TaAl (space group Pm-3m) | DFT-PBEsol | density of states within about 0.2 eV of the Fermi level 0.913 states/eV per atom
C2HfMoV (space group R3m), fixed TiVMoC2 cell | DFT-PBEsol | density of states within about 0.2 eV of the Fermi level 0.321 states/eV per atom | Drude plasma energy (mean over directions) 4.227 eV | Drude plasma energy (in the basal plane) 4.252 eV | Drude plasma energy (along c) 4.177 eV | resistivity times mean free path, ρλ (mean over directions) 14.53 10⁻¹⁶ Ω m² | resistivity times mean free path, ρλ (in the basal plane) 14.57 10⁻¹⁶ Ω m²
AlCoPtTi (space group P4mm) | DFT-PBEsol | density of states within about 0.2 eV of the Fermi level 0.863 states/eV per atom | mean Fermi velocity 2.831 10⁵ m/s | elastic constant C11 209.8 GPa | elastic constant C12 210.9 GPa | elastic constant C13 160.4 GPa | elastic constant C33 293.7 GPa
InTe (space group Fm-3m), at 2 GPa | PW91 | density of states within about 0.2 eV of the Fermi level 0.467 states/eV per atom | mean Fermi velocity 9.898 10⁵ m/s
CuIr3 (space group P-6m2) | DFT-PBE | density of states within about 0.2 eV of the Fermi level 1.137 states/eV per atom | mean Fermi velocity 3.861 10⁵ m/s
B2 BePd | optB86b-vdW | density of states within about 0.2 eV of the Fermi level 0.414 states/eV per atom | mean Fermi velocity 6.050 10⁵ m/s | Drude plasma energy (mean over directions) 7.109 eV | resistivity times mean free path, ρλ (mean over directions) 7.815 10⁻¹⁶ Ω m²
Ta2Be (space group I4/mcm) | DFT-PBEsol | density of states within about 0.2 eV of the Fermi level 0.696 states/eV per atom | Drude plasma energy (mean over directions) 4.359 eV | Drude plasma energy (in the basal plane) 3.873 eV | Drude plasma energy (along c) 5.196 eV | resistivity times mean free path, ρλ (mean over directions) 10.49 10⁻¹⁶ Ω m² | resistivity times mean free path, ρλ (in the basal plane) 13.58 10⁻¹⁶ Ω m²
rock-salt CNb | DFT-PBEsol | density of states within about 0.2 eV of the Fermi level 0.360 states/eV per atom | mean Fermi velocity 8.202 10⁵ m/s | shear modulus (Hill average) 222.4 GPa | Young's modulus (Hill average) 542.2 GPa | elastic constant C11 721.8 GPa | elastic constant C12 121.9 GPa; vs observed: shear modulus 167 GPa (average shear modulus), Young's modulus 455 GPa (nanoindentation), C11 620 GPa (rock salt, single crystal), C12 200 GPa (rock salt, single crystal)
Al, -1% uniaxial deformation along [001] | DFT-PBE | density of states within about 0.2 eV of the Fermi level 0.408 states/eV per atom | mean Fermi velocity 14.32 10⁵ m/s | Drude plasma energy (mean over directions) 12.41 eV | Drude plasma energy (in the basal plane) 12.46 eV | Drude plasma energy (along c) 12.32 eV | resistivity times mean free path, ρλ (mean over directions) 5.079 10⁻¹⁶ Ω m²; vs observed: unstrained Al (Fm-3m): plasma energy 14.8 eV, plasma energy 12.5 eV (Drude fit to optical data), plasma energy 14.9 eV, product of resistivity and mean free path 7.6 10⁻¹⁶ Ω m² (single crystal, by Fuchs' model, residual resistivity against thickness)
CHfRuW (space group P-6m2), fixed HfWAlC cell | DFT-PBE | density of states within about 0.2 eV of the Fermi level 0.522 states/eV per atom
Ga3P2Sb (space group P3m1), on the lattice of Ga3P2As | DFT (LDA) | density of states within about 0.2 eV of the Fermi level 0.045 states/eV per atom
half-Heusler MgPdSb (space group F-43m) | DFT (LDA) | density of states within about 0.2 eV of the Fermi level 0.398 states/eV per atom | mean Fermi velocity 8.345 10⁵ m/s
InRh2Ti (space group Fm-3m), fixed TiCu2In cell | WC | density of states within about 0.2 eV of the Fermi level 0.880 states/eV per atom | mean Fermi velocity 2.528 10⁵ m/s
L1₁-ordered CuPt, under 5 GPa pressure | DFT-r2SCAN (remark: doubtful) | density of states within about 0.2 eV of the Fermi level 0.383 states/eV per atom | Drude plasma energy (along c) 5.128 eV
L10 AuCu | DFT-r2SCAN | density of states within about 0.2 eV of the Fermi level 0.290 states/eV per atom | mean Fermi velocity 11.93 10⁵ m/s
Pd (space group Fm-3m), -1.2% uniaxial strain along [001] | DFT-PBE | density of states within about 0.2 eV of the Fermi level 2.248 states/eV per atom | mean Fermi velocity 2.784 10⁵ m/s | Drude plasma energy (mean over directions) 6.991 eV | Drude plasma energy (in the basal plane) 7.007 eV | Drude plasma energy (along c) 6.958 eV | resistivity times mean free path, ρλ (mean over directions) 4.322 10⁻¹⁶ Ω m²; vs observed: unstrained Pd (Fm-3m): plasma energy 6.5 eV (crystalline, Drude fit), plasma energy 5.46 eV (Drude fit by eye to infrared optical constants), plasma energy 5.67 eV (from infrared Drude fit, optical)
Hf2VN3 (space group P-3m1) | DFT-PBEsol (remark: doubtful) | density of states within about 0.2 eV of the Fermi level 0.482 states/eV per atom | shear modulus (Hill average) 168.7 GPa | Young's modulus (Hill average) 423.0 GPa | elastic constant C11 488.2 GPa | elastic constant C12 154.0 GPa | elastic constant C13 208.3 GPa
CN2Ti4 (space group I4/mmm) | DFT-r2SCAN | density of states within about 0.2 eV of the Fermi level 0.588 states/eV per atom
Al3Pt2 (space group P-3m1), +1% uniaxial deformation along [0001] | DFT-r2SCAN | density of states within about 0.2 eV of the Fermi level 0.162 states/eV per atom | Drude plasma energy (mean over directions) 5.511 eV | Drude plasma energy (in the basal plane) 6.010 eV | Drude plasma energy (along c) 4.346 eV | resistivity times mean free path, ρλ (mean over directions) 17.50 10⁻¹⁶ Ω m² | resistivity times mean free path, ρλ (in the basal plane) 14.70 10⁻¹⁶ Ω m²
Cu3Pt (space group Pm-3m), under 9 GPa pressure | DFT-PBEsol (remark: doubtful) | density of states within about 0.2 eV of the Fermi level 0.475 states/eV per atom | mean Fermi velocity 5.098 10⁵ m/s
rock-salt TiN (space group Fm-3m) | DFT-r2SCAN | density of states within about 0.2 eV of the Fermi level 0.409 states/eV per atom | mean Fermi velocity 7.304 10⁵ m/s
omega-phase Ti | DFT-PBE (remark: doubtful: the average over energy may be far from the value at the Fermi level itself, and can even change the other way) | density of states within about 0.2 eV of the Fermi level 0.951 states/eV per atom
TaMoN2 (space group P63/mmc) | DFT-r2SCAN | density of states within about 0.2 eV of the Fermi level 0.249 states/eV per atom
CoTe (space group P63/mmc) | DFT-PBEsol (remark: doubtful) | density of states within about 0.2 eV of the Fermi level 0.790 states/eV per atom | Drude plasma energy (in the basal plane) 4.766 eV